rock-salt YTe (Fm-3m): theory against experiment

Bulk modulus
- calculated, HSE06: 67.25 GPa
- calculated, optPBE-vdW: 61.57 GPa
- calculated, GGA-PBE: 62.3 GPa
- calculated, r2SCAN+rVV10: 69 GPa
- calculated, PET-MAD-S 1.6 (machine-learned potential): 61.21 GPa
- calculated, rev-vdW-DF2: 65.68 GPa
- calculated, r²SCAN: 66 GPa
- calculated, PET-OMat-S (machine-learned potential): 60.05 GPa
- calculated, LDA: 74 GPa
- calculated, PET-OMAD-S (machine-learned potential): 68.15 GPa
- calculated, GGA-PBEsol: 69 GPa
- lab: 67 GPa (powder, high-pressure energy-dispersive XRD)

Lattice constant a
- calculated, GGA-PBE: 6.168 Å
- calculated, r²SCAN: 6.165 Å
- calculated, GGA-PBEsol: 6.071 Å
- lab: 6.095 Å (diffraction)
- lab: 6.114 Å (diffraction)

Band gap
- calculated, PBEsol+SOC: 0.00 eV
- calculated, v2-sregTM: 0.00 eV
- calculated, optPBE-vdW: 0.00 eV
- calculated, GGA-PBEsol: 0.00 eV
- calculated, GGA-PBE: 0.00 eV
- calculated, LDA: 0.00 eV
- calculated, r²SCAN: 0.00 eV
- calculated, rev-vdW-DF2: 0.00 eV
- calculated, WC: 0.00 eV
- calculated, r2SCAN+SOC: 0.00 eV
- calculated, HSE06: 0.00 eV
- calculated, revPBE: 0.00 eV
- calculated, AM05: 0.00 eV
- calculated, SOGGA11: 0.00 eV
- lab: 0 eV (a metal, no gap)

Volume
- calculated, revPBE: 29.78 Å³/atom
- calculated, GGA-PBE: 29.33 Å³/atom
- calculated, GGA-PBEsol: 28.09 Å³/atom
- calculated, r²SCAN: 29.29 Å³/atom
- calculated, rev-vdW-DF2: 29.15 Å³/atom
- calculated, WC: 28.22 Å³/atom
- calculated, LDA: 27.37 Å³/atom
- calculated, rSCAN: 29.23 Å³/atom
- calculated, PET-OMAD-S (machine-learned potential): 27.94 Å³/atom
- calculated, r2SCAN+SOC: 29.28 Å³/atom
- calculated, r2SCAN+rVV10: 28.91 Å³/atom
- calculated, HSE06: 28.9 Å³/atom
- calculated, PET-OMat-S (machine-learned potential): 29.32 Å³/atom
- calculated, LAK: 30.51 Å³/atom
- lab: 28.30 Å³/atom (diffraction)
- lab: 28.57 Å³/atom (diffraction)